Simulation summary

GaSbSeTe2, 2D sheet
functional: DFT-PBE
remark: doubtful: the gap is so narrow that the bands may be crossed or inverted
calculated lowest direct band-gap energy E_dir: 1.013 eV

rock-salt CsH (space group Fm-3m, #225)
functional: HSE06@PBE
calculated lowest direct band-gap energy E_dir: 3.161 eV
experimental value: band gap = 4.4 eV (at zero pressure)

ordered Ga0.8Al0.2As (space group Imm2, #44), +1.5% uniaxial strain along [010]
functional: PBE0@PBE
calculated lowest direct band-gap energy E_dir: 1.962 eV
experimental value: Ga0.8Al0.2As (alloy, F-43m): band gap = 1.76 eV (film, low temperature, -400 mV bias, photocurrent onset)

mercury phosphide (HgP2) (space group P2_1/c, #14)
functional: PBE+D3
calculated lowest direct band-gap energy E_dir: 0.361 eV

α-SnSe
functional: DFT-HSE06
calculated lowest direct band-gap energy E_dir: 1.302 eV
experimental value: smallest direct gap = 1.06 eV (orthorhombic layered, single crystal, 300 K, spectroscopic ellipsometry)

cubic perovskite BiAlO3 (space group Pm-3m)
functional: HSE06@PBE
calculated lowest direct band-gap energy E_dir: 3.041 eV

macedonite (PbTiO3)
functional: DFT-HSE06
calculated lowest direct band-gap energy E_dir: 3.522 eV

aluminum nitride (AlN) (space group Fm-3m, #225), -2% biaxial strain in the (001) plane
functional: HSE06@PBE
calculated lowest direct band-gap energy E_dir: 6.978 eV
experimental value: AlN (F-43m): smallest direct gap = 5.93 eV (film, spectroscopic ellipsometry)

ordered AlP0.2As0.8 (space group R3m, #160), +1% biaxial strain in the (0001) plane, other dimensions held
functional: revTPSS
calculated lowest direct band-gap energy E_dir: 2.170 eV

SnSi3O8 (space group P3m1)
functional: PBE0@PBE
calculated lowest direct band-gap energy E_dir: 5.748 eV

rutile SnO2
functional: mBJ
calculated lowest direct band-gap energy E_dir: 2.478 eV
experimental value: band gap = 3.8 eV (rutile, powder, UV-vis-NIR diffuse reflectance)

MgGeO2 (space group P4/nmm), on the lattice of MgSnO2
functional: r2SCAN+rVV10
calculated lowest direct band-gap energy E_dir: 1.084 eV